According to r²SCAN+DMFT at 600 K with a fixed double counting, Sn$_6$Mn$_6$Tm (P6/mmm, No. 191) has a relative change in resistivity for a tenfold reduction in the assumed scattering rate of 1 % and an electronic thermal conductivity κ$_e$ in the paramagnetic state at 600 K from DMFT of 6.5 W/m-K.
At the r2SCAN level, MgAg$_2$GeS$_4$ (Pc, No. 7) shows an atomic volume of 22.4 Å3/atom.
At the r2SCAN level, Sn3Se3S (P21/m) shows an enthalpy of formation of -0.43 eV per atom.
According to r2SCAN, YAgCr2O8 (I-4) has a bulk modulus B of 105 GPa.
At the r²SCAN+U, with PBEsol+U's ε∞ level, MnNbCl6 (P-31c) shows a frequency of the highest optical mode at the Γ point (LO–TO splitting included) of 352 cm^-1 and a largest principal refractive index of 1.94.
At the Boltzmann equation in the hybrid HSE06 level, VCaO$_2$ (R$\bar{3}$m, No. 166) (remark: without scattering by spins) shows an anisotropy factor κ$_{lat}$(max)/κ$_{lat}$(min) at room temperature from the BTE with the HSE06 hybrid functional of 1.25, a HSE06-BTE phonon thermal conductivity at room temperature, minimised over all directions of 23.81 W/m-K and a HSE06 lattice thermal conductivity κ$_{lat}$ at room temperature, averaged over x, y and z of 27.8 W/m-K.
At the r2SCAN level, CoCu$_2$YBa$_2$O$_7$ (Ima2, No. 46) shows a ρ of 6.08 g/cm3, a decomposition energy (negative if stable) of 12 meV/atom, a cohesive energy (E$_{coh}$) of 5.29 eV per atom and a N(E$_F$) of 0.20 per eV per atom.
At the HSE06 level, W$_3$As$_2$O$_{12}$ (P2$_1$/c, No. 14) shows an enthalpy of formation of -1.73 eV per atom.
Experiment gives Ca3WO6 (P21/c) a band gap of 3.6 eV (powder, diffuse reflectance). At the HSE06 level, tricalcium tungstate (Ca$_3$WO$_6$) (P2$_1$/c, No. 14) shows a computed E$_g$ of 4.71 eV.
At the rev-vdW-DF2 level, Sb4PTe7 (P-3m1) shows an atomic volume of 31.0 Å3/atom.
According to r²SCAN+rVV10, the (10-13) surface of ThHg2 (P63/mmc) has a work function Φ of 3.58 eV.
At the r2SCAN level, Nb$_8$La$_3$O$_{24}$ (C2/m, No. 12) shows a shear modulus of 78 GPa and an E-modulus of 206 GPa.
At the r2SCAN level, BeZn$_3$Se$_4$ (P$\bar{4}$3m, No. 215) shows a Fröhlich coupling constant for electrons of 0.415, a Fröhlich polaron binding energy for electrons of 14.7 meV, a m$_p$* (large electron polaron) of 0.174 m_0, a dimensionless Fröhlich parameter α (holes) of 0.91, a Fröhlich polaron binding energy for holes of 32.6 meV and a phonon-renormalized hole mass (Fröhlich polaron) of 0.950 m_0.
According to r²SCAN+rVV10, ordered Mg$_{0.5}$Cd$_{0.5}$Se (P$\bar{4}$m2, No. 115) has a magnetization M of 0.00 μB/atom.
At the r2SCAN level, a Co$_2$Fe(102) slab (P4/mmm, No. 123) shows a surface energy γ of 2.72 J/m2.
According to r²SCAN's bands fitted to HSE06's (with spin-orbit coupling), lithium metavanadate (LiVO$_3$) (R$\bar{3}$, No. 148) has an electronic band gap used (HSE06 hybrid functional, spin-orbit effects included) of 4.08 eV.